MgHgSe2 (P3m1), Sb substituting for Se (next to 1 Hg and 3 Mg), 25% Sb by DFT (r2SCAN) => unit-cell parameter a 4.275 angstrom, cell length c 7.411 angstrom, average bond length at the dopant site (4 nearest neighbors) 2.812 angstrom, change in cell volume per atom 5.050 %
orthorhombic TaNb₂WO₈ (Cmm2), (010) face, 3.5 Å thin film by DFT (r2SCAN) (remark: doubtful: it includes the strain energy of another functional's geometry) => surface formation energy 1.44 J m⁻²
orthorhombic HfSnO₄ (Cmmm), (100) face, 6.8 Å thin film by HSE06@PBE => calculated electronic band gap 3.45 eV
orthorhombic YCu₂ (Imma), neutral V_Y defect, 24-atom supercell, Y-rich conditions by DFT-PBEsol => defect formation energy 3.16 eV
monoclinic YScSi₂O₇ (C2), neutral V_O defect (site 3 of 4), relative to the pure elements, supercell of 33 atoms by MACE-MPA-0 (machine-learned potential) => defect formation energy 5.97 eV
rhombohedral Mn₄Cu (R3̄m), (101̄1) face, 8.5 Å thin film by DFT-PBEsol (remark: doubtful) => density of electronic states g(E) within roughly 0.2 eV on either side of the Fermi level 1.256 states/eV per atom
InGa2PAs2 (P3m1), (11-20) surface, 6.2 Å film by PET-OMat-S (machine-learned potential) => surface formation energy 0.52 J m⁻²
α-cristobalite SiO₂ (P4₃2₁2) by DFT-PBE => volume 15.4 Å3/atom [experiment: volume = 14.36 Å³/atom (301 K, diffraction)]